Computed values

Formula, Symmetry, System, Method, Remark, Result, experimental value
orthorhombic Fe3Ni(010) slab, Cmmm, 3.9 Å thick layer, PBEsol, -, WF 4.90 eV, -
orthorhombic InGaN2, Pmc21, -, HSE06@PBE, -, calculated minimum direct band gap 1.555 eV, "In0.5Ga0.5N (alloy, wurtzite, P63mc): band gap = 1.75 eV (film, 295 K, optical absorption)"
orthorhombic NiSi (nickel monosilicide), Pmmn, "(001) slab, 18.7 Å thick layer", r2SCAN, -, WF 4.63 eV, NiSi (Pnma): work function = 4.84 eV (approximate value)
monoclinic Al6As5P(010) slab, Cm, 18.1 Å thick layer, PBE+D3, -, calculated electronic band gap 0.99 eV, -
cubic PdAs2 (palladium diarsenide), Pa-3, "(001) slab, 8.9 Å thick layer", LDA, -, WF 5.13 eV, -
monoclinic Al5P2As3(010) slab, Cm, 4.0 Å thick layer, HSE03, -, ionisation energy 6.14 eV, -
Ga3Al2P2As3, Imm2, "(100) surface, 4.0 Å film", LDA, -, E_vac − E_CBM 3.75 eV, -
orthorhombic Nb2WVO8, Cmm2, -, PBEsol, not the ground state, density of electronic states g(E) within roughly 0.4 eV on either side of the Fermi level 0.385 states/eV per atom; spin polarization P close to the Fermi level 12.27 %; shear modulus (VRH average) 109.4 GPa; E_Hill 287.1 GPa; maximum site-projected spin moment 1.228 μ_B; Hill-averaged Poisson ratio 0.313, -
trigonal InGa3Al2Sb6, P3m1, "Cd substituting for Ga (site 3 of 3), site fraction 1/9", PBEsol, -, a-axis lattice constant 4.393 Å; unit-cell edge length c 21.52 Å; average distance from the dopant site to its 4 nearest neighbors 2.755 Å; change in average atomic volume 0.356 %, -
AsSbSe2Te, R3m, -, PBE+D3(BJ), -, V/N 25.7 Å³/atom, -
GaAl2AsSb2, Imm2, "(100) surface, 4.2 Å film", PBE+D3(BJ), doubtful: it includes the strain energy of another functional's geometry, surface energy γ 0.64 J m⁻², -
cubic CsKNaAlH6, F-43m, -, PBEsol, -, formation energy from the elements -0.27 eV atom⁻¹, -
hcp hafnium metal(10-10) slab, P63/mmc, 5.5 Å thick layer, PBEsol, -, WF 4.06 eV, "Hf (hcp, P63/mmc): work function = 3.9 eV (photoemission)"
rhombohedral Al4P2AsSb, R3m, "Si substituting for Sb, site fraction 1/4", PBE, "doubtful: the moment doesn't fit the electron count, so bands are partly filled on this k-mesh", total spin moment ms of the cell 0.558 μ_B; maximum site-projected spin moment 0.050 μ_B, -
orthorhombic W3Re, Immm, -, r2SCAN, -, density of electronic states g(E) within roughly 0.2 eV on either side of the Fermi level 0.581 states/eV per atom; Fermi velocity averaged over the Fermi surface 6.477 10⁵ m/s, -
monoclinic FeMoSi2(001) slab, P21, 9.4 Å thick layer, PBE, -, WF 3.62 eV, -
trigonal InGaNAs, P3m1, -, r2SCAN, -, density of electronic states g(E) within roughly 0.4 eV on either side of the Fermi level 0.077 states/eV per atom, -
SnO2, P3121, "(0001) surface, 10.4 Å film", PBE+D3(BJ), -, E_vac − E_CBM 5.43 eV, "SnO2 (rutile, P42/mnm): electron affinity = 4.5 eV (approximate, from conduction band minimum versus vacuum)"
fcc cobalt metal, -, -, r2SCAN, -, density of electronic states g(E) within roughly 0.4 eV on either side of the Fermi level 0.720 states/eV per atom; spin polarization P close to the Fermi level -64.76 %; maximum site-projected spin moment 1.941 μ_B, "Co (cubic close-packed (fcc), nanocrystalline, Fm-3m): ordered moment = 1.8 μB (film, 21.6 nm, for Co, 300 K, SQUID magnetometry)"
monoclinic ScTaO4 (scandium orthotantalate), Pc, -, SevenNet-l3i5 (machine-learned potential), -, shear modulus (VRH average) 66.08 GPa; E_Hill 166.9 GPa, -
PtSeTe, P3m1, "Bi substituting for Se, 1 in 9", MS2, "doubtful: the average over energy may be far from the value at the Fermi level itself, and can even change the other way", density of electronic states g(E) within roughly 0.4 eV on either side of the Fermi level 0.299 states/eV per atom, -
zinc blende SnGe(110) slab, -, 6.5 Å layer with hydrogen surface passivation, PBEsol, -, nucleus-to-nucleus film thickness excluding hydrogen atoms 4.240 Å; closest contact distance among atoms other than hydrogen 2.621 Å, -
trigonal SnSi4C5, P3m1, "neutral vacant C site (site 3 of 5), 30-atom cell, chemical potentials of the pure elements", PBE, -, E_form 0.16 eV, -
monoclinic InGaSSe, Cm, -, vdW-DF2, -, calculated minimum direct band gap 0.685 eV, -
In2ClBr, Amm2, "sheet, 3 layers", HSE06@PBE, -, calculated minimum direct band gap 1.980 eV, -
Mg2SSe, R3m, "Sb substituting for Mg (next to 3 S and 1 Se), 1 in 14", PBEsol+D3(BJ), -, total spin moment ms of the cell 1 μ_B; maximum site-projected spin moment 0.525 μ_B, -
HfZrO4, I-4m2, "Ta substituting for Hf, 1 in 5", PBEsol, -, calculated max. energy gap near EF 3.935 eV; calculated gap between the highest occupied and lowest unoccupied levels 0.000 eV, -
Janus PtSSe, P3m1, "ultrathin sheet, 4-layer-thick film", PBE+D3(BJ), -, cleaving energy 0.75 J m⁻², -
CdHgSTe, P3m1, "(11-20) surface, 8.7 Å film", HSE06, -, ionisation energy 5.82 eV, -
tetragonal Li2NaAgS2, P-4m2, "Zn substituting for Li (site 2 of 2), site fraction 1/8", PBE, -, a-axis lattice constant 4.361 Å; unit-cell edge length c 6.067 Å; average distance from the dopant site to its 4 nearest neighbors 2.698 Å; change in average atomic volume 1.490 %, -
rock salt caesium chloride(001) slab, Fm-3m, 3.4 Å thick layer, vdW-DF-C09, -, surface energy γ 0.25 J m⁻², -
trigonal La2YLuO6, P3m1, -, PBE, -, formation energy from the elements -3.46 eV atom⁻¹, -